Calculated properties

r2SCAN run on cubic Laves phase SrPd₂ finished: energy of formation = -0.66 eV per atom
HSE06 run on Zr₃Pt₃Sb₄ (I-43d, #220) finished: theoretical band gap = 1.10 eV
r2SCAN run on Y₂Co₃Si₅ (C2/c, #15), (010) surface finished: adsorption energy of H2O by r2SCAN = -1.00 eV, adsorption energy of NH3 by r2SCAN = -1.20 eV, adsorption energy of H2O less that of NH3 by r2SCAN = 0.201 eV
HSE06 run on CdAlSbSe (I212121) finished: theoretical band gap = 1.34 eV
r2SCAN run on Mo₁₁FeSi₂₄ (C2, #5), (11-1) surface (remark: may be polar) finished: surface energy = 1.93 J/m²
r2SCAN run on Hf₃AuN (Cmcm, #63) finished: energy of formation = -1.14 eV per atom
r2SCAN+rVV10 run on CuNb₄Te₂Se₆ (C2/m, #12) (remark: the magnetic order is undecided) finished: largest atomic moment = 0.21 μB, magnetisation = 0.00 T, size of the spin polarisation at Fermi level = 0.00 %, lead of parallel spins over the best other order = -4 meV per magnetic atom
RPBE run on Hf₃O (R-3c, #167), (11-23) surface finished: adsorption energy of N by RPBE = -2.98 eV
optB86b-vdW run on zincblende cadmium(II) sulfide finished: volume = 25.2 Å³ per atom [experimental value: volume 24.81 Å³/atom (diffraction)]
the study of adsorption in HSE06+D4 (starting from r2SCAN's structures) run on CdZnTe₂ (I-42d, #122), (102) surface finished: adsorption energy of H by HSE06+D4 = 1.68 eV
r2SCAN+rVV10 run on Cs6K3AlSb4 (P63/mmc) finished: theoretical band gap = 1.12 eV
r2SCAN run on Cu₃Sn (P6₃/mmc, #194), (30-31) surface finished: surface energy = 1.08 J/m²
r2SCAN+rVV10 run on BaMg(SeO₃)₂ (P2₁/c, #14), (12-1) surface finished: surface energy = 0.66 J/m²
r2SCAN+rVV10 run on LaBiSe₃ (Pnma, #62) finished: net moment = 0.00 μB per atom
r2SCAN run on Sc₃NiC₄ (Immm, #71) finished: theoretical band gap = 0.00 eV [experimental value: band gap 0 eV (a metal, no gap)]
r2SCAN+U run on dolomite CaMg(CO3)2 (R-3) finished: density = 2.88 g/cm³, energy above competing phases = -6 meV/atom [experimental value: density 2.9 g/cm³ (dolomite, specific gravity)]
r2SCAN run on HfZnAl₂ (P4/mmm, #123), (111) surface finished: surface energy = 1.66 J/m²
r2SCAN run on CuTe₈S₇O₃₂ (P1, #1) finished: energy of formation = -1.03 eV per atom
r2SCAN run on LaTa₂Ge₂ (I4/mmm, #139) finished: energy of formation = -0.59 eV per atom
r2SCAN+rVV10 run on Tl₂PbHfSe₄ (C2/c, #15), neutral vacant Se site (Va_Se), Se-rich finished: defect formation energy = 3.06 eV
r2SCAN run on A15 Mo₃Al (Pm-3n, #223) finished: volume = 15.1 Å³ per atom
r2SCAN run on Ti₄₇WIn₁₆ (Cm, #8) finished: largest atomic moment = 1.24 μB, magnetisation = 0.02 T, size of the spin polarisation at Fermi level = 3 %
r2SCAN+rVV10 run on Ca₃Bi₄ (I-43d, #220) finished: energy of formation = -0.60 eV per atom
r2SCAN run on MgCd₂Se₂S (Cmc2₁, #36), (100) surface finished: ionization potential = 6.50 eV
r2SCAN run on Pr₂₄Mg₇Al (P4/mmm, #123) finished: energy of formation = -0.05 eV per atom
r2SCAN+rVV10 run on Na₂AgSb (Cmcm, #63) finished: density = 4.46 g/cm³, energy above competing phases = -30 meV/atom, cohesive energy = 2.48 eV/atom
r2SCAN run on cubic antiperovskite manganese copper nitride, (100) surface finished: adsorption energy of H by r2SCAN = -0.34 eV, adsorption energy of N by r2SCAN = -0.78 eV, adsorption energy of H less that of N by r2SCAN = 0.44 eV
HSE06 run on Hf₂MoO₆ (P-1, #2) finished: theoretical band gap = 1.81 eV
r2SCAN+rVV10 run on Al₅Sb₃Te₃ (Pmm2, #25), neutral vacant Te site (Va_Te) finished: change of the net moment by a vacancy = 0.00 μB
r2SCAN run on SrZnFe(PO₄)₂ (P-1, #2), (010) surface finished: surface energy = 0.47 J/m²
the study of a defect (r2SCAN, against HSE06's band edges) run on IrSbS (Pca21), S vacancy finished: defect's formation energy in mid-gap, under the growth that favours it = 2.60 eV
HSE06 run on In7IrAs8S32 (I-4) finished: theoretical band gap = 1.51 eV